1. HgF (space group I4/mmm, tetragonal), at 2 GPa: revM06 calculated minimum direct band gap 5.213 eV
2. delafossite CuAlO2 (space group R-3m, rhombohedral): r2SCAN+rVV10 calculated minimum direct band gap 2.831 eV
3. In2Ga2S3Se (space group R3m, rhombohedral): r2SCAN+D3(BJ)+SOC calculated minimum direct band gap 1.264 eV
4. In3Al4P4As3 (space group R3m, rhombohedral), at 4 GPa: HSE06 calculated minimum direct band gap 1.974 eV
5. 3R-MoSe2, -1.6% uniaxial strain along [0001]: rev-vdW-DF2 calculated minimum direct band gap 1.481 eV [experiment: unstrained MoSe2 (P63/mmc): smallest direct gap 1.57 eV (300 K, A exciton transition energy, exciton binding not added)]
6. In3GaSe3S (space group Cm, monoclinic): HISS calculated minimum direct band gap 1.714 eV
7. InGaN2 (space group R3m, rhombohedral): HISS calculated minimum direct band gap 2.026 eV [experiment: In0.5Ga0.5N (alloy, wurtzite, P63mc): band gap 1.75 eV (film, 295 K, optical absorption)]
8. orthorhombic Ag2SO4 (space group Fddd, orthorhombic): LDA calculated minimum direct band gap 1.289 eV
9. Ag2InGaSeTe3 (space group P1), at 4 GPa: HSE06 calculated minimum direct band gap 1.296 eV
10. CsMgBiBr6 (space group P312, trigonal): LDA calculated minimum direct band gap 3.390 eV
11. stannite Cu2ZnSiTe4 (space group I-42m, tetragonal), at 3 GPa: PBEsol calculated minimum direct band gap 0.392 eV [experiment: Cu2ZnSiTe4 (stannite, I-42m) at ambient pressure: band gap 1.47 eV (300 K, direct)]
12. cinnabar (HgS) (space group P3221, trigonal), +0.75% uniaxial strain along [0001]: evGW0@r2SCAN calculated minimum direct band gap 2.549 eV [experiment: unstrained HgS (P3121): band gap 2.0 eV (red form)]
13. chalcopyrite AgAlTe2: BLYP calculated minimum direct band gap 1.176 eV [experiment: band gap 2.35 eV]
14. Pb3ZnSe2Te2 (space group R3m, rhombohedral): mBEEF calculated minimum direct band gap 0.807 eV
15. Sc2SSe2 (space group Immm, orthorhombic), at 1 GPa: HSE06 calculated minimum direct band gap 1.872 eV
16. RbLuSe2 (space group R-3m, rhombohedral), on the lattice of RbLaSe2: r2SCANh calculated minimum direct band gap 3.489 eV
17. Bi2O2S (space group P-3m1, trigonal), +2% biaxial strain in the (0001) plane, other dimensions held: DD-r2SCANH calculated minimum direct band gap 2.751 eV
18. normal spinel MgAl2O4, -1.5% uniaxial strain along [111]: HSE06 calculated minimum direct band gap 7.211 eV
19. Ba3Sc2Cu2O5S2 (space group I4/mmm, tetragonal): evGW@r2SCAN calculated minimum direct band gap 3.186 eV [experiment: band gap 3.24 eV (powder, diffuse reflectance)]
20. stannite Cu2CdSiTe4 (space group I-42m, tetragonal), +1.5% biaxial strain in the (001) plane, other dimensions held: HSE06 calculated minimum direct band gap 1.179 eV, strain energy per atom 4.270 meV/atom, average in-plane normal stress (+ tensile, − compressive) 1.563 GPa
21. GeSi11 (space group P3m1): HSE06 calculated minimum direct band gap 1.610 eV
22. Al4P3Sb (space group Amm2, orthorhombic): TASK calculated minimum direct band gap 1.360 eV
23. MgSeO4 (space group I-4, tetragonal): HSEsol calculated minimum direct band gap 6.338 eV
24. Ge3Si3C2 (space group Pmm2, orthorhombic): HSE12s calculated minimum direct band gap 0.366 eV